DFT results

HfZrO4 [P-4m2] by GW (G0W0 from PBE) -> calculated direct band gap 6.005 eV
CaClF [#129], lattice fixed to that of SrFCl by PBEsol -> calculated direct band gap 5.418 eV
SnSi5Ge6 [Pmm2], -1.5% uniaxial strain along [010] by PBE0@PBE -> calculated direct band gap 1.480 eV
Hf2S8SnTi [#8], +3% biaxial strain parallel to (100), zero out-of-plane strain by mBJ -> calculated direct band gap 1.166 eV
hexagonal lanthanum oxysulfide, +1.2% equibiaxial strain in (11-20) by HSE06@PBE -> calculated direct band gap 4.721 eV
rutile-type zirconia by r²SCAN -> calculated direct band gap 4.159 eV; vs experimental value: ZrO2 (monoclinic, P21/c): smallest direct gap 5.3 eV (electron energy loss spectroscopy)
SnC (tin carbide) [#186] by PBE -> calculated direct band gap 1.138 eV
SiO2 [Imma] by HSE06@PBE -> calculated direct band gap 7.177 eV; vs experimental value: SiO2 (P42/mnm): optical gap 8.75 eV (single crystal, 290 K, optical absorption threshold)
Cl2CuLi [#166], under 9 GPa by r²SCAN+D3(BJ) -> calculated direct band gap 3.230 eV
AgI2Tl [#140], -1% equibiaxial strain in (001) by AM05 -> calculated direct band gap 1.340 eV
Al2LaO6Y [#155], uniaxial strain ε = -2% along [0001] by HSE06@PBE -> calculated direct band gap 6.711 eV
Mo4S7Se [#8], +2.25% biaxial strain parallel to (001), zero out-of-plane strain by PBE+D3(BJ) -> calculated direct band gap 1.384 eV
AlGaN2 [#160], ε = +1.5% along [11-20], all other strain components zero by WC -> calculated direct band gap 2.512 eV
Ba2O6SnTi [#123] by B3LYP -> calculated direct band gap 4.686 eV
GeSi2Sn [#25], -2.4% biaxial strain parallel to (001), zero out-of-plane strain by r²SCAN+rVV10 (remark: doubtful: the gap is so narrow that the bands may be crossed or inverted) -> calculated direct band gap 0.482 eV
Ge3Si5 [R3m] by WC -> calculated direct band gap 1.039 eV